First-principles data

In the lab, BN (hexagonal (layered), P63/mmc) shows a smallest direct gap of 6.42 eV (film, 300 K, photocurrent excitation spectroscopy). h-BN in P63/mmc, hexagonal (under uniaxial strain of +2% in the [11-20] direction) was studied in rev-vdW-DF2, where its calculated min. direct gap equals 3.450 eV. InBiF4 in Cmmm, orthorhombic was studied in PBEsol, where its calculated min. direct gap equals 1.721 eV. In the lab, unstrained KTaO3 (Pm-3m) shows a smallest direct gap of 4.35 eV (single crystal, spectroscopic ellipsometry). Within GW (G₀W₀@LDA), KTaO3 in Pm-3m, cubic (ε_biax = -1.6% in the (001) plane) is found to have a calculated min. direct gap of 4.359 eV. Experiment gives InP (F-43m) a band gap of 1.35 eV (sphalerite, at Γ). Within PBE, zincblende InP in F-43m, cubic is found to have a calculated min. direct gap of 0.377 eV. When AlN (F-43m) is measured, the smallest direct gap is 5.93 eV (film, spectroscopic ellipsometry). Within PBE, AlN in P63/mmc (+0.75% uniaxial strain along [11-20]) is found to have a calculated min. direct gap of 4.766 eV. W2Mo2SSe7 in Cm, monoclinic (ε_biax = +1.5% in the (100) plane) was studied in PBE+D3(BJ), where its calculated min. direct gap equals 1.312 eV. Within HSE06, Ge2ZrTiO6 in Fm-3m, cubic is found to have a calculated min. direct gap of 2.867 eV. Experimentally, MgZnO2 (alloy, P63mc) has a band gap of 4.5 eV (film). Within PBE+D3, MgZnO2 in R3m, rhombohedral (ε_biax = -1% in the (10-10) plane) is found to have a calculated min. direct gap of 1.694 eV. IrHf2NbO8 in Cmm2, orthorhombic was studied in PBE0@PBE, where its calculated min. direct gap equals 3.099 eV. Experimentally, unstrained RbCl (Fm-3m) has a band gap of 8.3 eV. RbCl in Pm-3m (+2.4% biaxial strain in the (110) plane) was studied in HSE06@PBE, where its calculated min. direct gap equals 6.341 eV. In the lab, unstrained MgSiO3 (enstatite, Pbca) shows a band gap of 8.8 eV (300 K, normal-incidence specular reflectance). HT-clinoenstatite MgSiO3 (ε_biax = +1.5% in the (001) plane) was studied in PBE0, where its calculated min. direct gap equals 7.464 eV. Within HSEsol, Cs2CuNbSe4 in Fddd (at 1 GPa) is found to have a calculated min. direct gap of 2.859 eV. In the lab, unstrained AlSb (F-43m) shows a smallest direct gap of 2.3 eV (300 K). zincblende AlSb (under uniaxial strain of +1.6% in the [110] direction) was studied in GW (G₀W₀@PBEsol), where its calculated min. direct gap equals 1.897 eV. A 2D sheet of WMoTe4 was studied in PBEsol, where its calculated min. direct gap equals 1.047 eV. When LiCl (Fm-3m) is measured, the band gap is 9.5 eV (rock-salt, approximate). Within B3LYP+D3(BJ), rocksalt LiCl in Fm-3m, cubic is found to have a calculated min. direct gap of 8.411 eV. Within AM05, CsAuTe in Pmma, orthorhombic ((001) plane strained biaxially by -3.6%, remaining dimensions unchanged) is found to have a calculated min. direct gap of 1.082 eV. Within HSE06, PbAs2S2Te2 in R-3m, rhombohedral is found to have a calculated min. direct gap of 0.743 eV. AlAsO4 in P-421m was studied in PBE, where its calculated min. direct gap equals 1.636 eV. Within LDA, GeSb2S4 in R3m, rhombohedral is found to have a calculated min. direct gap of 0.249 eV. Within LDA, HfSnSe4 in P-3m1, trigonal ((0001) plane strained biaxially by +1.6%, remaining dimensions unchanged) is found to have a calculated min. direct gap of 0.894 eV. Within PBE0@PBE, Sn2GeSiO8 in C2, monoclinic (ε_biax = -1.5% in the (001) plane) is found to have a calculated min. direct gap of 5.193 eV. Within LDA, In5AlN6 in P-4m2, tetragonal ((001) plane strained biaxially by +2.25%, remaining dimensions unchanged) (remark: doubtful: the gap is so narrow that the bands may be crossed or inverted) is found to have a calculated min. direct gap of 0.079 eV. Within PBE, Ba2Al4AsP3 in P21 (-0.5% uniaxial strain along [100]) is found to have a calculated min. direct gap of 1.120 eV. Within HSE06@PBE, thortveitite-type Mg2As2O7 in C2/m, monoclinic (under uniaxial strain of -0.8% in the [100] direction) is found to have a calculated min. direct gap of 5.160 eV. Within GW (G₀W₀@PBE), BaPbZr2O6 in P4/mmm, tetragonal is found to have a calculated min. direct gap of 4.082 eV. Within HSE06, Mo2SSe3 in Imm2 is found to have a calculated min. direct gap of 1.542 eV. Within GW (G₀W₀@PBE), ScIn2GaN4 in P3m1 is found to have a calculated min. direct gap of 1.377 eV. A 2D sheet of GaSe was studied in PBEsol, where its calculated min. direct gap equals 2.045 eV. Within SCAN, SiGe in Cm (+2.25% shear strain between [001] and [010]) is found to have a calculated min. direct gap of 0.676 eV. Within HSE06, a sheet of Bi2Te3 is found to have a calculated min. direct gap of 1.718 eV. Within PBE+D3(BJ), InGa3Se4 in P3m1, trigonal is found to have a calculated min. direct gap of 0.554 eV. Within HSE06@PBE, a 2D sheet of SnSSe (biaxial in-plane strain ε = +4.8%) is found to have a calculated min. direct gap of 2.133 eV.